DFT results

compound	space group	case	experiment	functional	remark	result
Pt₅PdSe₁₂	C2/m	Br replacing Se (Br_Se) (site 4 of 4), 1/24 substitution	-	r2SCAN+rVV10+SOC	-	D(E) averaged from about 0.4 eV below to about 0.4 eV above E_F 0.200 states/eV per atom
KTlCu₂Cl₄(010) surface	I222	t_film = 11.0 Å	-	DFT-HSE06	-	electron affinity χ 2.63 eV
ordered In₀.₇₅Ga₀.₂₅As	Pm	-	In0.75Ga0.25As (alloy, F-43m): band gap = 0.57 eV (13 K, photoluminescence)	PBE0	-	computed width of the largest electronic gap close to E_F 0.991 eV; computed highest occupied to lowest unoccupied eigenvalue gap 0.991 eV
Sn5Ge7	P3	Al substituting for Sn (next to 1 Ge and 3 Sn), 1 in 15	-	DFT-HSE06	-	energy of substitution 0.22 eV
BaAsF(001) surface	Cmcm	t_film = 6.5 Å	-	DFT-HSE06	-	computed minimum direct band gap 0.627 eV
Fe₂PtNi	I4/mmm	-	-	DFT-HSE06	-	net spin moment 1.87 Bohr magnetons per atom
CaLaCuTe₃(010) surface	P2₁/m	t_film = 8.6 Å	-	DFT-PBEsol	-	electron affinity χ 3.41 eV
YCo₄Sn₂Ge₄(100) surface	I-42m	t_film = 9.8 Å	-	rev-vdW-DF2	doubtful: it includes the strain energy of another functional's geometry	surface energy σ 1.60 J/m2
ordered In₀.₂₅Ga₀.₇₅Se	-	neutral vacant In site (Va_In) in a sheet, 32-atom supercell	-	r2SCAN+rVV10	doubtful	ionization potential 6.02 eV
ZrNb₂Mo₂(001) surface	Cmcm	t_film = 9.3 Å	-	DFT-r2SCAN	-	work function 4.49 eV
ordered YCu₂Sn₀.₅Ge₁.₅	C222	Zn replacing Cu (Zn_Cu) (site 3 of 3), 1/12 substitution	-	DFT-HSE06	-	energy of substitution 0.33 eV
double perovskite Ba₂HoNbO₆(110) surface	-	t_film = 11.9 Å	-	DFT-PBEsol	-	electron affinity χ 4.02 eV
HfMo₂Ti₂S₅Se₅	Cm	-	-	r2SCAN+rVV10	-	formation energy per atom -1.13 eV/atom
NaZr₂AsTe₂(11-20) surface	R-3m	t_film = 7.9 Å	-	DFT-r2SCAN	-	surface energy σ 0.78 J/m2
PtBi2Se	R-3m	(11-20) surface, 7.9 Å film	-	TM	-	work function 4.26 eV
KAgCdS₂	P2/c	-	KAgCdS2 (alloy, P-3m1): band gap = 1.92 eV (diffuse reflectance)	DD-r2SCANH	-	computed width of the largest electronic gap close to E_F 3.719 eV; computed highest occupied to lowest unoccupied eigenvalue gap 3.719 eV
TaNi₂P₂(11-20) surface	P-3m1	t_film = 14.6 Å	-	DFT-PBEsol	-	work function 4.83 eV
Ag₄Sn(101) surface	I4/m	t_film = 10.6 Å	-	SevenNet-l3i5 (machine-learned potential)	-	surface energy σ 0.71 J/m2
NbRuP	Pnma	(001) surface, 3.6 Å film	-	DFT (LDA)	-	work function 4.17 eV
Sr₂AuGa₄Ge₃	P-4m2	Ag replacing Au (Ag_Au), 1/4 substitution	-	DFT-r2SCAN	-	unit cell dimension a 4.621 Å; c 10.18 Å; doped-site bond distance d_avg, averaged over the 4 nearest neighbours 2.661 Å; relative change in volume per atom 0.077 %
SrV₂O₆(010) surface	C2/m	t_film = 7.3 Å	-	DFT-HSE06	-	ionization potential 7.30 eV
LiTlCl₄	C2/m	-	-	MACE-MPA-0+D3(BJ) (machine-learned potential)	-	lowest optical phonon frequency at Γ (imaginary shown as negative) 62.26 cm^-1
MgGa2	I4/mmm	(110) surface, 4.3 Å film	-	GAM	doubtful	D(E) averaged from about 0.2 eV below to about 0.2 eV above E_F 0.512 states/eV per atom
Sr2AgPdNi8	P-6m2	-	-	rSCAN	doubtful	net spin moment 0.37 Bohr magnetons per atom
ordered Sn₀.₄Ge₀.₆	C2/m	P replacing Ge (P_Ge) (site 2 of 3), 1/18 substitution	-	DFT-HSE06	-	energy of substitution 0.65 eV
HfTa₂C₂	Immm	neutral C self-interstitial (Cᵢ), 35-atom supercell	-	DFT-r2SCAN	-	maximum host-atom displacement 0.121 Å
Fe₃Co₂Ni₃B₄	Cm	-	-	MACE-MPA-0 (machine-learned potential)	-	formation energy per atom -0.26 eV/atom
Sc₅Ge₃	Fmmm	neutral vacant Sc site (Va_Sc) (11-fold site), 32-atom supercell	-	DFT-r2SCAN	-	mean radial displacement of the defect's first coordination shell (positive outward) -0.043 Å; maximum host-atom displacement 0.285 Å
Cs₄Ag₂PBi	Amm2	-	-	DFT-HSE06	-	computed width of the largest electronic gap close to E_F 1.534 eV; computed highest occupied to lowest unoccupied eigenvalue gap 1.534 eV
BaAgVTe₃(100) surface	P2₁/m	t_film = 7.8 Å	-	DFT-PBEsol	-	D(E) averaged from about 0.2 eV below to about 0.2 eV above E_F 0.535 states/eV per atom; spin polarization near the Fermi level 98.18 %; largest single-site spin moment (m_max) 2.082 Bohr magnetons
Nb4VGa3	I4/mcm	(101) surface, 4.4 Å film	-	r2SCAN+SOC	-	D(E) averaged from about 0.2 eV below to about 0.2 eV above E_F 0.717 states/eV per atom
Rh2Ge	-	(100) film, about 11 Å thick, with Co for the outermost Rh	-	optB86b-vdW	-	computed band-gap energy 0.00 eV